DFT results

When Ag3GaI4 (P1) is calculated with r2SCAN+rVV10, the theoretical band-gap energy is 0.0 eV.
We ran HSE06 on AuAgF$_5$ (C2, #5) and found that its theoretical band-gap energy is 2.7 eV.
When Al$_2$HfNd (R3m, #160) is calculated with r2SCAN (remark: 4f levels left out), the theoretical band-gap energy is 0.0 eV.
We ran r2SCAN on ordered Ba$_{0.5}$Sr$_{0.5}$AuAs (Pnnm, #58) and found that its theoretical band-gap energy is 0.0 eV.
When HgLu$_2$SiO$_6$ (P2$_1$/c, #14) is calculated with r2SCAN+rVV10, the theoretical band-gap energy is 3.4 eV.
We ran HSE06 on trigonal Cs$_3$Sb$_2$Br$_9$ and found that its theoretical band-gap energy is 2.6 eV. When Cs3Sb2Br9 (P-3m1) is measured, the optical gap is 2.3 eV (trigonal).
We ran HSE06 on PdCu$_4$O$_5$ (C2/c, #15) and found that its theoretical band-gap energy is 2.8 eV.
We ran r2SCAN on Mn$_3$Ni$_2$O$_8$ (P4$_3$2$_1$2, #96) and found that its theoretical band-gap energy is 1.1 eV.
When CoBr$_2$ (Pna2$_1$, #33) is calculated with HSE06, the theoretical band-gap energy is 3.8 eV. In the lab, CoBr2 (P-3m1) shows a band gap of 3.0 eV (film, 1 layer, scanning tunnelling spectroscopy).
When W2O5I2 (C2/c) is calculated with r2SCANh, the theoretical band-gap energy is 0.9 eV.
When WInO$_3$ (Pm$\bar{3}$m, #221) is calculated with r2SCAN, the theoretical band-gap energy is 0.0 eV.
When rock-salt RbCl (Fm$\bar{3}$m, #225) (spin-restricted) is calculated with r2SCAN, the theoretical band-gap energy is 5.5 eV. Experiment gives RbCl (rock salt, Fm-3m) a band gap of 8.5 eV (mostly low-temperature values).